Computed values

| Formula | Space group | System | Functional | Theoretical energy band gap [eV] | experiment |
|---|---|---|---|---|---|
| BrCl<sub>3</sub>Sb<sub>4</sub>Se<sub>4</sub> | P3m1, trigonal | -3.6% uniaxial strain along [1-100] | HSE06+D3(BJ) | 1.50 | - |
| HfInZr | P4/nmm, tetragonal | - | HSEsol | 0.00 | - |
| Zr3SiO8 | I-42m | - | HSE | 5.66 | - |
| BaGa<sub>2</sub>MgZn | I-4m2, tetragonal | +2% uniaxial strain along [110], other dimensions held | MS-B86bl | 0.00 | - |
| SnTe<sub>3</sub> | P4/mmm, tetragonal | - | AM05 | 0.00 | - |
| Al<sub>3</sub>AsGa<sub>2</sub>P<sub>4</sub> | Imm2, orthorhombic | at 8 GPa | evGW0@r²SCAN | 2.04 | - |
| Cu<sub>9</sub>LiPd<sub>2</sub> | P-3m1, trigonal | - | HSE | 0.00 | - |
| lithium triniobate (LiNb<sub>3</sub>O<sub>8</sub>) | Cm, monoclinic | - | SCAN+rVV10 | 2.75 | LiNb3O8 (P21/c): band gap = 3.89 eV (powder, optical absorption edge) |
| Ga2Se3 | Imm2 | on the lattice of Ga2S3 | PBE0 | 2.51 | unstrained Ga2Se3 (phase not stated): band gap = 2.0 eV |
| Cd<sub>2</sub>MgSe<sub>2</sub>Te | Cm, monoclinic | - | r²SCAN0 | 2.75 | - |
| PbZnBr2I2 | C2/m | - | HSE06+D3(BJ) | 3.07 | - |
| Mo<sub>2</sub>Ni | I4/mcm, tetragonal | on the lattice of Ta2Ni | HSE | 0.00 | - |
| Se<sub>3</sub>Sr<sub>4</sub>Te | R-3m, rhombohedral | - | GGA-PBEsol | 1.60 | - |
| N<sub>2</sub>TaZr | P-62m, hexagonal | on the lattice of TaNbN2 | LDA | 0.00 | - |
| Au<sub>2</sub>BaGa<sub>2</sub> | I4/mmm, tetragonal | - | r²SCAN+SOC | 0.00 | - |
| AlBiSe | P2<sub>1</sub>/m, monoclinic | - | v2-sregTM | 0.56 | - |
| strontium metasilicate (SrSiO<sub>3</sub>) | Pm-3m, cubic | at 10 GPa | vdW-DF-cx | 3.22 | - |
| AgGaTe2 | I-42d | +3% biaxial strain in the (110) plane, other dimensions held | HSE | 1.02 | unstrained AgGaTe2 (chalcopyrite, I-42d): band gap = 1.32 eV (direct) |
| sulfur (S) | C222<sub>1</sub>, orthorhombic | - | GW (G0W0 from r²SCAN) | 3.10 | S (native sulfur, Fddd): band gap = 2.6 eV (approximate) |
| Ga<sub>3</sub>InN<sub>4</sub> | Amm2, orthorhombic | +2% biaxial strain in the (001) plane | HSE | 1.92 | In0.25Ga0.75N (alloy, wurtzite, P63mc): band gap = 2.71 eV (film, spectroscopic ellipsometry) |
| Sc4AsP2Te | Cmmm | - | SG4 | 0.00 | - |
| Na4ZnAs2 | R-3m | -0.8% biaxial strain in the (0001) plane | GGA-PBEsol | 0.53 | - |
| CsRbTe<sub>2</sub> | Pmc2<sub>1</sub>, orthorhombic | -1% biaxial strain in the (001) plane | HSE | 1.71 | - |
| Al<sub>2</sub>AsInP<sub>2</sub> | Cm, monoclinic | - | TPSSh | 2.11 | - |
| AlInN<sub>4</sub>Sc<sub>2</sub> | Pm, monoclinic | -2% uniaxial strain along [010] | mTASK | 3.11 | - |
| AlAs<sub>3</sub>BGa | Imm2, orthorhombic | - | LDA | 0.64 | - |
| Cu<sub>2</sub>GeSnTe<sub>4</sub> | I-42m, tetragonal | - | WC | 0.00 | - |
| Y4InGaN6 | P2/m | on the lattice of Sc4InGaN6 | TPSSh | 1.44 | - |
| Al<sub>3</sub>Co<sub>2</sub>Ru | P4/mmm, tetragonal | - | r²SCAN+rVV10+SOC | 0.00 | - |
| KO<sub>5</sub>PZr | C2/c, monoclinic | - | GGA-PBEsol | 3.85 | - |
| Ba<sub>2</sub>BiIn<sub>6</sub>Sb | Amm2, orthorhombic | - | HSE | 0.00 | - |
| β-ZrSi | Cmcm | +3% biaxial strain in the (010) plane, other dimensions held | GGA-PBEsol | 0.00 | unstrained ZrSi (phase not stated): band gap = 0 eV (metallic, no gap) |